Hf2Al in I4/mcm, No. 140
functional: PBE
volume: 20.4 Å³ per atom

Zn2AsBr in R3m, No. 160
functional: r2SCAN+rVV10
volume: 24.8 Å³ per atom

lonsdaleite (C)
functional: PBEsol
volume: 5.6 Å³ per atom
experiment: volume = 5.56 Å³/atom (diffraction)

ZrSnS4 in Imma, No. 74
functional: MACE-MPA-0+D3(BJ) (machine-learned potential)
volume: 23.0 Å³ per atom

alpha-Sn
functional: PBE
volume: 36.8 Å³ per atom
experiment: volume = 34.19 Å³/atom (diffraction)

zincblende InAs
functional: WC
volume: 28.7 Å³ per atom
experiment: volume = 27.79 Å³/atom (diffraction)

Be3ZnSSe3 in R3m, No. 160
functional: PBE
volume: 18.0 Å³ per atom

fcc Ag
functional: MEAM (force field)
volume: 16.9 Å³ per atom
experiment: volume = 16.87 Å³/atom (diffraction)

Pd2GeSi in Pmc21
functional: r2SCAN
volume: 15.5 Å³ per atom

MgZn3Sn2O8 in R-3m, No. 166
functional: PBE
volume: 11.9 Å³ per atom

CsKTl2F6 in F-43m, No. 216
functional: PBE
volume: 22.5 Å³ per atom

PbMg5TeSSe4 in Cm, No. 8
functional: PET-OMat-S+D3(BJ) (machine-learned potential)
volume: 28.2 Å³ per atom

hexagonal LaCl3
functional: PET-OMat-S (machine-learned potential)
volume: 27.3 Å³ per atom

BaSrZrTiO6 in I-4, No. 82
functional: PBE
volume: 13.8 Å³ per atom

diamond-cubic Ge in Fd-3m
functional: PBE
volume: 24.0 Å³ per atom
experiment: volume = 22.63 Å³/atom (298 K, diffraction)

Si5C in Imm2, No. 44
functional: MEAM (force field)
volume: 16.8 Å³ per atom

β-FeB in Pnma
functional: PBEsol
volume: 7.8 Å³ per atom
experiment: volume = 8.23 Å³/atom (300 K, diffraction)

KHgSb in P63/mmc, No. 194
functional: MACE-MPA-0 (machine-learned potential)
volume: 35.9 Å³ per atom

rhombohedral BaTiO3 in R3m
functional: PBEsol
volume: 12.9 Å³ per atom
experiment: volume = 12.83 Å³/atom (diffraction)

ordered Mg0.25Cd0.75F2 in Pm-3m, No. 221
functional: CHGNet 0.3.0 (machine-learned potential)
volume: 13.1 Å³ per atom

W3MoS6Se2 in Cm, No. 8
functional: PBE+D3(BJ)
volume: 17.9 Å³ per atom

orthorhombic SiP in Cmc21
functional: rev-vdW-DF2
volume: 20.5 Å³ per atom
experiment: volume = 20.64 Å³/atom (293 K, diffraction)

InGaO3 in R3c, No. 161
functional: PBE
volume: 11.6 Å³ per atom
experiment: InGaO3 (P63/mmc): volume = 11.42 Å³/atom (diffraction)

TiMo6 in C2/m, No. 12
functional: EAM (force field)
volume: 15.9 Å³ per atom

TiW2ReS8 in Pmm2
functional: PBE+D3(BJ)
volume: 17.2 Å³ per atom

TiIrO4 in Cmmm, No. 65
functional: MACE-MPA-0 (machine-learned potential)
volume: 11.1 Å³ per atom

FeNi4 in C2/m, No. 12
functional: PBE
volume: 11.0 Å³ per atom

L10 NiCu in P4/mmm, No. 123
functional: PET-MAD-S 1.6 (machine-learned potential)
volume: 10.8 Å³ per atom

Be2SiGeAs4 in I-4, No. 82
functional: PBEsol
volume: 19.2 Å³ per atom

Ni2H in R-3m, No. 166
functional: PBE
volume: 7.9 Å³ per atom

BeZn2S2Se in Imm2, No. 44
functional: MACE-MPA-0 (machine-learned potential)
volume: 19.2 Å³ per atom

Sr2ZrTiO6 in I4/m, No. 87
functional: SevenNet-l3i5 (machine-learned potential)
volume: 13.3 Å³ per atom